DFT results

| formula | symmetry | case | experiment | theory | remark | average volume per atom [Å³/atom] |
|---|---|---|---|---|---|---|
| Sn₃SiO₈ | Pmmm | +1% equibiaxial strain in (010) | - | DFT-PBE | - | 11.6 |
| PdAuAl4 | R-3m | at 10 GPa | - | MACE-MPA-0 (machine-learned potential) | - | 16.7 |
| BeY₃PS₄ | P-43m | - | - | PW91 | - | 22.5 |
| Li2TaNbO6 | R3 | - | - | PET-MAD-S 1.6 (machine-learned potential) | - | 10.5 |
| B₆N₅P | Cm | -2% equibiaxial strain in (010) | - | MACE-MPA-0 (machine-learned potential) | - | 6.7 |
| Nb2AsP | Cm | - | - | DFT-r2SCAN | - | 16.7 |
| SnGe₃Te₄ | Pm | - | - | DFT-PBEsol | - | 27.7 |
| HfNiGe₂ | Pmc2₁ | +0.5% equibiaxial strain in (001) | - | DFT-PBE | - | 16.6 |
| Mn₂AsCl | P-6m2 | - | - | DFT-PBE | - | 19.3 |
| WP | P-6m2 | - | WP (Pnma): volume 14.39 Å³/atom (diffraction) | PW91 | - | 14.7 |
| InGa₅N₆ | Cm | -0.5% equibiaxial strain in (001) | - | SevenNet-l3i5 (machine-learned potential) | - | 12.3 |
| VInAs | C2 | - | - | MACE-MPA-0 (machine-learned potential) | doubtful: it relaxed to a cell whose proportions differ from the given one's by over 8% | 18.9 |